Calculated properties

AuHgS (Cmcm, orthorhombic) was studied in r2SCAN, where its cell volume per atom equals 25.0 Å³/atom.
Within EAM (force field), Co₅Pd₄ (I4/mmm, tetragonal) is found to have a cell volume per atom of 13.0 Å³/atom.
Within SevenNet-l3i5 (machine-learned potential), Cu₆Si (R3̄m, rhombohedral) is found to have a cell volume per atom of 12.0 Å³/atom.
Al₄Cu₂Rh (Cmmm, orthorhombic) was studied in HSE06 (remark: doubtful: it includes the strain energy of another functional's geometry), where its formation energy per atom equals -0.58 eV/atom.
Cl (Pbca, orthorhombic) (at 4 GPa) was studied in r2SCAN+D3(BJ), where its electron band mass equals 0.97 mₑ.
Mn₂NbTe₆ (C2/m, monoclinic) (+1.6% biaxial strain in the (010) plane) was studied in vdW-DF-cx, where its magnetic moment per atom equals 0.49 Bohr magnetons per atom.
Ba3SrFe2O9 (P-3m1) was studied in r2SCAN (remark: doubtful), where its harmonic average of the effective mass of holes over crystal directions equals 2.042 mₑ.
HgSSnTe (P4/mmm, tetragonal) (at 2 GPa) was studied in revTPSS, where its D(E) averaged from about 0.2 eV below to about 0.2 eV above EF equals 0.242 states/eV per atom and its average electron speed at the Fermi level equals 8.074 10⁵ m/s.
Within r2SCAN, AgAu₃Ga₄O₈ (R3̄m, rhombohedral) is found to have a harmonic average of the effective mass of holes over crystal directions of 0.378 mₑ.
Hf₅Te₄ (I4/m, tetragonal) (-0.5% biaxial strain in the (001) plane) was studied in PBEsol, where its D(E) averaged from about 0.2 eV below to about 0.2 eV above EF equals 0.533 states/eV per atom, its ΔE vs. the undeformed cell equals 0.417 meV/atom and its half-trace of the in-plane stress tensor (compression negative) equals -0.576 GPa.
Within revTPSS, Ag₂InSc₃ (P4/mmm, tetragonal) (remark: doubtful: it includes the strain energy of another functional's geometry) is found to have a formation energy per atom of -0.35 eV/atom.
Within HSE06, VNi2Ga (P4/mmm) is found to have a D(E) averaged from about 0.2 eV below to about 0.2 eV above EF of 0.553 states/eV per atom and an average electron speed at the Fermi level of 5.299 10⁵ m/s.
FeB (Cmcm) (+1% uniaxial strain along [010]) was studied in PBEsol, where its lattice constant b equals 7.470 angstrom, its cell parameter along the c axis equals 2.941 angstrom, its density equals 7.114 g cm⁻³, its mean nearest-neighbour distance equals 1.962 angstrom, its d_min(B–first shell) equals 1.816 angstrom and its longest B bond length in the first coordination shell equals 1.816 angstrom. When FeB (Cmcm) is measured, a = 2.951, b = 7.564, c = 2.953 Å (powder, X-ray diffraction, on the paper's own axes). When unstrained FeB (orthorhombic, Pnma) is measured, the density is 6.7 g/cm³.
CoFeSi (P6₃/mmc, hexagonal) was studied in MACE-MPA-0 (machine-learned potential) (remark: without LO-TO splitting), where its highest Γ-point phonon frequency equals 365 1/cm.
Within r2SCAN+rVV10, I₃OW (C2/m, monoclinic) is found to have a mean first-shell distance at the I site of 2.736 angstrom.
BZr (Pnma, orthorhombic) was studied in HSE06, where its cell volume per atom equals 13.4 Å³/atom.
Within LDA, Cl₆Cs₂KV (Fm3̄m, cubic) is found to have a spin polarization near EF of 100 % and a highest spin moment of any atom of 1.768 Bohr magnetons.
Sn₄V (I4̄2m, tetragonal) (-1% uniaxial strain along [100]) was studied in r2SCAN, where its D(E) averaged from about 0.4 eV below to about 0.4 eV above EF equals 0.399 states/eV per atom.
NTe (Cmcm, orthorhombic) (started as P21/c) was studied in rev-vdW-DF2 (remark: doubtful: two programs disagree under rev-vdW-DF2), where its formation energy per atom equals 0.81 eV/atom.
AgAuCs₂Se₂ (P6̄m2, hexagonal) was studied in WC, where its computed band gap equals 0.00 eV.
Within optB88-vdW, FeIr₃Mn₄ (I4/mmm, tetragonal) is found to have a D(E) averaged from about 0.2 eV below to about 0.2 eV above EF of 0.773 states/eV per atom, a spin polarization near EF of 74.13 % and a highest spin moment of any atom of 2.919 Bohr magnetons.
S₃Sb₄ (R3̄m, rhombohedral) was studied in MS-B86bl (remark: doubtful: it includes the strain energy of another functional's geometry), where its formation energy per atom equals -0.03 eV/atom.
Within rev-vdW-DF2, Ge₂I₆Sr (C2/m, monoclinic) (+2% biaxial strain in the (001) plane) (remark: doubtful: two programs disagree under rev-vdW-DF2) is found to have a harmonic average of the effective mass of holes over crystal directions of 0.891 mₑ.
Within PBEsol, BaO₄SnSr (Cmc2₁, orthorhombic) is found to have a formation energy per atom of -2.49 eV/atom.
Within HSE06, CInNbTa (P3̄m1, trigonal) is found to have a cell volume per atom of 15.5 Å³/atom.
CaMgO₁₀Ta₄ (Amm2, orthorhombic) was studied in MACE-MPA-0 (machine-learned potential) (remark: doubtful: it relaxed to a cell whose proportions differ from the given one's by over 8%; without LO-TO splitting), where its highest Γ-point phonon frequency equals 883 1/cm.
Within PBEsol+D3(BJ), SSeSn (P3m1, trigonal) (remark: doubtful: it includes the strain energy of another functional's geometry) is found to have a formation energy per atom of -0.46 eV/atom.
C₆H₉N₃S₂ (P2₁, monoclinic) (at 1.5 GPa) was studied in rVV10, where its cell volume per atom equals 10.1 Å³/atom.
Within PET-OMat-S (machine-learned potential), Co₈TaTiW₂ (P3m1, trigonal) is found to have a cell volume per atom of 12.2 Å³/atom.
AlAuNd (P6̄2m, hexagonal) (on the lattice of NdCuAl) was studied in v2-sregTM, where its spin polarization near EF equals 51.63 % and its highest spin moment of any atom equals 2.906 Bohr magnetons.
Within PBEsol, AgH₄Rb₃ (Imm2, orthorhombic) is found to have a computed band gap of 2.10 eV.
Ba₂CaO₆Ta (C2/m, monoclinic) was studied in r2SCAN, where its lattice constant a equals 10.42 angstrom, its lattice constant b equals 6.004 angstrom, its cell parameter along the c axis equals 6.052 angstrom, its density equals 6.365 g cm⁻³, its mean nearest-neighbour distance equals 2.170 angstrom and its angle β between the conventional lattice vectors a and c equals 125.4 deg.